First-principles data

YAl4N5 (R-3m) was studied in WC, where its computed band-gap energy equals 0.36 eV.

Within GGA-PBEsol, Ga₂NiLa (Cmmm) (at 3 GPa) is found to have a computed band-gap energy of 0.00 eV.

ordered YIn₀.₅Ga₀.₅O₃ (P6̄m2) (shear strain of +3.6% between the [112̄0] and [0001] directions) was studied in GGA-PBE, where its computed band-gap energy equals 2.15 eV.

Within r²SCAN, Sn₆SiO₈ (P6₃mc) is found to have a computed band-gap energy of 2.18 eV.

Within r²SCAN, Nb2InC MAX phase (P63/mmc) (+0.75% biaxial strain in the (11-20) plane) is found to have a computed band-gap energy of 0.00 eV. When unstrained Nb2InC (P63/mmc) is measured, the band gap is 0 eV (a metal, no gap).

Sn (Cmmm) was studied in GGA-PBEsol, where its computed band-gap energy equals 0.00 eV. In the lab, Sn (α, Fd-3m) shows a band gap of 0.0 eV (0 K).

Within GGA-PBE, monoclinic Li2ZrO3 (C2/c) (+1% biaxial strain in the (001) plane, other dimensions held) is found to have a computed band-gap energy of 3.93 eV. Measurements on unstrained Li2ZrO3 (C2/c) find a smallest direct gap of 5.5 eV (powder, UV-vis diffuse reflectance).

Within HSE06@PBE, orthorhombic sodium fluoborate (shear strain of +2.4% between the [010] and [001] directions) is found to have a computed band-gap energy of 10.28 eV.

ZrTa2WC4 (Cmmm) (+3% biaxial strain in the (010) plane, other dimensions held) was studied in r²SCAN, where its computed band-gap energy equals 0.00 eV.

Within rev-vdW-DF2, graphite (carbon) (P6₃/mmc) (under biaxial strain of +1% in the (0001) plane, other dimensions fixed) is found to have a computed band-gap energy of 0.00 eV. Experiment gives unstrained C (graphite, P63/mmc) a band gap of 0.0 eV (0 K).

Within GGA-PBE, HfNiSi2 (Pmn21) (+1.5% biaxial strain in the (001) plane, other dimensions held) is found to have a computed band-gap energy of 0.00 eV.

Ag₂Mg₃Li₃ (Amm2) (+1% biaxial strain parallel to (001)) was studied in PBE+D4, where its computed band-gap energy equals 0.00 eV.